ordered W0.5Mo0.5 [R3, No. 146]; r2SCAN meta-GGA; cell parameter a: 7.130 Å; c: 8.729 Å; crystal density: 14.51 g/cm3; average nearest-neighbor distance: 2.594 Å
LiK2BiCl6 [R3, No. 146]; DFT (PBEsol); cell parameter a: 7.298 Å; c: 17.71 Å; crystal density: 3.091 g/cm3; average nearest-neighbor distance: 2.690 Å
Ta2Se [P4/nmm, No. 129], under uniaxial strain of -0.8% in the [110] direction; r2SCAN+D3(BJ); cell parameter a: 3.353 Å; c: 9.933 Å; crystal density: 13.11 g/cm3; average nearest-neighbor distance: 2.703 Å; shortest bond length from Ta to its first coordination sphere: 2.650 Å; longest Ta–neighbour distance in the first coordination sphere: 3.353 Å; vs measured: unstrained Ta2Se (P4/nmm): a = 3.375, c = 9.832 Å (diffraction)
Au5Zn [P2/m]; r2SCAN meta-GGA (remark: doubtful: two programs disagree under PBEsol); cell parameter a: 3.934 Å
Ca3AsClBr2 [P4/mmm]; r2SCAN meta-GGA; cell parameter a: 5.828 Å; c: 5.939 Å; crystal density: 3.214 g/cm3; average nearest-neighbor distance: 2.914 Å
orthorhombic-II hafnium oxide; r2SCAN meta-GGA; cell parameter a: 5.541 Å; unit-cell edge length b: 3.317 Å; c: 6.468 Å; crystal density: 11.76 g/cm3; average nearest-neighbor distance: 2.138 Å; shortest bond length from Hf to its first coordination sphere: 2.130 Å; vs measured: HfO2 (phase not stated): density = 10.2 g/cm³
Ba2Sr2InGa3Al4 [I4mm, No. 107]; r2SCAN meta-GGA; cell parameter a: 6.385 Å; c: 16.15 Å; crystal density: 4.448 g/cm3; average nearest-neighbor distance: 2.944 Å; shortest bond length from In to its first coordination sphere: 2.874 Å; longest In–neighbour distance in the first coordination sphere: 2.874 Å
Pb3Sn2SeTe4 [I4mm, No. 107]; r2SCAN meta-GGA; cell parameter a: 4.531 Å; c: 32.22 Å; crystal density: 7.274 g/cm3; average nearest-neighbor distance: 3.061 Å; shortest bond length from Pb to its first coordination sphere: 3.128 Å; longest Pb–neighbour distance in the first coordination sphere: 3.442 Å